First-principles data

With DFT-LDA, we obtain for FeCoNi (space group I4mm) (at 16 GPa) a magnetization M of 1.52 μB per atom. Experiment gives Fe0.333Co0.333Ni0.333 (alloy, Fm-3m) at ambient pressure a saturation moment per atom of 1.702 μB (5 K, SQUID magnetometry). Calculations on rhombohedral BaNi2Sb2O8 (space group R3) with TPSS yield a magnetization M of 0.00 μB per atom. Calculations on rhombohedral MgNiO2 (space group R-3m) ((0001)-plane biaxial strain: +2.4%, cell clamped out of plane) with PW91 yield a magnetization M of 0.00 μB per atom. Calculations on Na2CoF5 (space group C2/c) with r²SCAN yield a magnetization M of 0.00 μB per atom. With GGA-PBEsol, we obtain for orthorhombic Mn2HgSi (space group Pmmm) (constrained to the Mn2HgGe lattice) a magnetization M of 1.39 μB per atom. With GGA-PBEsol, we obtain for hexagonal Fe6GaSn (space group P-6m2) (ferromagnetic configuration) a magnetization M of 1.60 μB per atom. With GGA-PBE, we obtain for B20 MnSi (space group P213) (-0.8% biaxial strain parallel to (001)) a magnetization M of 0.47 μB per atom. In experiments on unstrained MnSi (P213), the saturation moment per atom is 0.2 μB (below Curie temperature). With PBE+U, we obtain for GeCr3MnO7 (space group P63) a magnetization M of 0.00 μB per atom. With PW91+U, we obtain for Sr2FeTeO6 (space group I4/m) a magnetization M of 0.42 μB per atom. With GGA-PBEsol, we obtain for orthorhombic LiFeHf2O6 (space group Pmm2) (at 8 gigapascals) a magnetization M of 0.50 μB per atom. Calculations on NbV2MoS6 (space group R3) with optB86b-vdW yield a magnetization M of 0.07 μB per atom. With SCAN, we obtain for tetragonal Pb2Ir2O5 (space group P4/mmm) a magnetization M of 0.18 μB per atom. With DFT-LDA, we obtain for monoclinic Na2MnSnTe4 (space group Cm) a magnetization M of 0.43 μB per atom. With GGA-PBEsol, we obtain for cubic PdMn (space group Pm-3m) (constrained to the NiMn lattice) a magnetization M of 2.04 μB per atom. Calculations on Rb2MnSe2 (space group Ibam) (+5.4% shear strain between [010] and [100]) with DFT-LDA yield a magnetization M of 1.00 μB per atom. Calculations on tetragonal FeNi (space group P4/mmm) (constrained to the FePd lattice) with GGA-PBE yield a magnetization M of 1.76 μB per atom. In the lab, unstrained FeNi (alloy, Fm-3m) shows a saturation moment per atom of 1.64 μB (magnetic induction). Calculations on an atomically thin sheet of VSnS4 with GGA-PBEsol yield a magnetization M of 0.11 μB per atom. With r²SCAN, we obtain for triclinic LaW2MnO8 (space group P-1) a magnetization M of 0.33 μB per atom. With PBE+U, we obtain for rhombohedral Rb2SrCo2F8 (space group R-3m) a magnetization M of 0.46 μB per atom. With GGA-PBEsol, we obtain for rhombohedral PbFe2SnO6 (space group R3) (-0.8% uniaxial deformation along [0001]) a magnetization M of 0.00 μB per atom. With GGA-PBE, we obtain for tetragonal Sr2RuTaO6 (space group P4/mmm) a magnetization M of 0.08 μB per atom. With DFT-LDA, we obtain for LaMn2Ge2 (space group I4/mmm) a magnetization M of 0.66 μB per atom. Measurements on it find a net moment of 0.624 μB/atom (roughly, the net moment of a noncollinear order, at 10 K, by SQUID magnetometry, on a single crystal). With vdW-DF-cx, we obtain for 1T-CrSe2 (+3% biaxial strain parallel to (0001)) a magnetization M of 0.75 μB per atom. Calculations on cubic Mn3GaN (space group Pm-3m) with r²SCAN yield a magnetization M of 1.68 μB per atom. Calculations on orthorhombic FeCoPdNi (space group Pmmm) (+3% uniaxial deformation along [010]) with r²SCAN yield a magnetization M of 1.47 μB per atom. When unstrained Fe0.25Co0.25Ni0.25Pd0.25 (alloy, Fm-3m) is measured, the saturation moment per atom is 1.478 μB (magnetization isotherm at 50 K). With GGA-PBEsol, we obtain for monoclinic CrBiMoSb3 (space group Pm) (+2.4% uniaxial deformation along [100], cell otherwise fixed) a magnetization M of 0.60 μB per atom. With GGA-PBE, we obtain for MnGeS2 (space group Pmmm) a magnetization M of 0.00 μB per atom. With RPBE, we obtain for orthorhombic MoFeB2 (space group Pmc21) (constrained to the CrFeB2 lattice) a magnetization M of 0.35 μB per atom. Calculations on hexagonal Ir3Co3Al2 (space group P-6m2) with DFT-LDA yield a magnetization M of 0.22 μB per atom. Calculations on spinel CdCr2S4 (+0.5% biaxial strain parallel to (001)) with GGA-PBE yield a magnetization M of 0.86 μB per atom. As measured, unstrained CdCr2S4 (spinel, Fd-3m) has a saturation moment per atom of 0.86 μB. With optB86b-vdW, we obtain for FePtPdNi (space group Pmmm) (+2% uniaxial strain along [001]) a magnetization M of 1.16 μB per atom. With RPBE, we obtain for MnPtPdNi (space group Pmmm) a magnetization M of 1.17 μB per atom.